First-principles data

Zr<sub>2</sub>TiHfSi<sub>4</sub>O<sub>16</sub> [No. 5] was studied in MACE-MPA-0 (machine-learned potential), where its enthalpy of formation equals -3.13 eV atom⁻¹.
When ZnO (P63mc) is measured, the electron affinity is 4.35 eV (approximate). The (110) surface of ZnO [F-43m] (8.0 Å film) was studied in DFT (LDA), where its EA equals 5.05 eV.
Within vdW-DF-C09, the (100) surface plane of GaMnNi<sub>2</sub> [No. 139] (7.5 Å thick layer) (remark: doubtful: it includes the strain energy of another functional's geometry) is found to have a surface formation energy of 2.52 J/m^2.
In the lab, HPbOCl (Pnma) shows a = 7.111, b = 4.02, c = 9.699 Å (diffraction, on the paper's own axes). Within rev-vdW-DF2, HPbOCl [No. 62] is found to have a length of lattice vector a of 7.086 Å, a b lattice parameter of 4.030 Å and a c of 9.737 Å.
Within PET-OMat-S (machine-learned potential), GaIn<sub>2</sub>AsP<sub>2</sub> [No. 9] is found to have a compression modulus of 58 GPa.
A 2D form of MoWS<sub>3</sub>Se [No. 6] (2L) was studied in PBE+D3(BJ) (remark: doubtful), where its ionization energy equals 5.63 eV.
Within PBE+D3, Ga<sub>3</sub>AlLa<sub>4</sub>O<sub>12</sub> [No. 148] is found to have a hole effective mass m<sub>h</sub>* harmonically averaged over directions of 1.708 m0.
A 2D form of SnSSe [No. 156] (4L) was studied in PBE+D3(BJ), where its calculated E<sub>g</sub>^dir equals 1.029 eV.